DFT results

Q: What does r2SCAN+U give for Ni$_{2}$FeSbO$_{6}$ [R3, #146]?
A: The bulk modulus B is 189 GPa.

Task: estimate the r2SCAN+rVV10 result for CrTi$_{3}$Se$_{6}$S$_{2}$ [C2/m, #12].
Answer: bulk modulus B 39 GPa

Task: estimate the r2SCAN result for Fe$_{3}$Si$_{4}$B [I4/mcm, #140].
Answer: bulk modulus B 173 GPa

Task: estimate the r2SCAN result for MnV$_{11}$N$_{6}$H$_{2}$ [Pm, #6].
Answer: bulk modulus B 261 GPa

Task: estimate the r2SCAN result for Sc$_{2}$WNiOs$_{4}$B$_{2}$ [P4/mbm, #127].
Answer: bulk modulus B 275 GPa

Q: What does r2SCAN give for Sc3AlO [Pm-3m]?
A: The bulk modulus B is 110 GPa.

Task: estimate the r2SCAN result for MgMn$_{2}$N$_{2}$ [C2/m, #12].
Answer: bulk modulus B 124 GPa

Task: estimate the PBEsol result for ScFe$_{2}$Ge [P6$_{3}$/mmc, #194].
Answer: bulk modulus B 100 GPa

Task: estimate the r2SCAN result for Mg$_{3}$CoFeS$_{5}$ [P1, #1].
Answer: bulk modulus B 65 GPa

Q: What does r2SCAN+rVV10 give for Sr$_{2}$PtH$_{2}$I$_{2}$ [P-3m1, #164]?
A: The bulk modulus B is 20 GPa.

Task: estimate the r2SCAN result for LiMn2Zn [F-43m].
Answer: bulk modulus B 61 GPa

Task: estimate the r2SCAN result for Bi2ZnO6 [P42/mnm].
Answer: bulk modulus B 148 GPa

Q: What does r2SCAN give for Hf6Nb2Mn11 [R-3m]?
A: The bulk modulus B is 99 GPa.

Q: What does r2SCAN give for RaOs$_{2}$O$_{6}$ [P-1, #2]?
A: The bulk modulus B is 134 GPa.

Task: estimate the r2SCAN result for B6P [R-3m].
Answer: bulk modulus B 207 GPa
Measurements on it find a bulk modulus of 192 GPa (rhombohedral, alpha-boron related, powder, 300 K, synchrotron X-ray diffraction in diamond anvil cell).

Q: What does r2SCAN give for LaFe5P3 [Pnma]?
A: The bulk modulus B is 114 GPa.